[PBEsol+DMFT] LiCo2Si [Fm-3m], using the MnCo2Si cell parameters: calculated band-gap energy = 0.0 eV
[HISS] InCl2Br [C2/m], +3% shear strain between [010] and [001]: calculated band-gap energy = 4.9 eV
[LDA] BaMgCu2Al2 [P-3m1]: calculated band-gap energy = 0.0 eV
[HSE06] AlPSe4 [I-4]: calculated band-gap energy = 2.3 eV
[r2SCAN+SOC] CoCu5 [Cmmm]: calculated band-gap energy = 0.0 eV
[PBEsol] GaAl4SbAs4 [Imm2], under an applied pressure of 6 GPa: calculated band-gap energy = 0.6 eV
[vdW-DF-cx] ordered Ta0.5Nb0.5Co3 [Fm-3m], +3% biaxial strain parallel to (110): calculated band-gap energy = 0.0 eV
[HISS] PdNiGe2Si2 [R-3m], using the CoNiGe2Si2 cell parameters: calculated band-gap energy = 0.0 eV
[HSE06] BiSeO [I4/mmm], +2% [001] uniaxial strain, lateral dimensions fixed: calculated band-gap energy = 1.2 eV
[HSE06] chalcopyrite AgInSe2, +1.5% biaxial strain parallel to (110), zero out-of-plane strain: calculated band-gap energy = 0.9 eV [lab value: unstrained AgInSe2 (chalcopyrite, I-42d): band gap = 1.23 eV (100 K, optical absorption)]
[HSE06] Rb2KTcO4 [I-4], under an applied pressure of 2.5 GPa: calculated band-gap energy = 2.3 eV
[LAK] Sc2GaN3 [Immm]: calculated band-gap energy = 1.5 eV
[LDA] defect chalcopyrite CdAl2Se4: calculated band-gap energy = 1.9 eV [lab value: band gap = 3.08 eV (13 K, optical energy gap)]
[PBEsol] Zr2Ti3VC6 [P4/mmm]: calculated band-gap energy = 0.0 eV
[HSE06+D3(BJ)] Hf2SnS2Se4 [P3m1]: calculated band-gap energy = 1.1 eV
[SCAN0] Lu4N2S2Se [C2/m]: calculated band-gap energy = 3.3 eV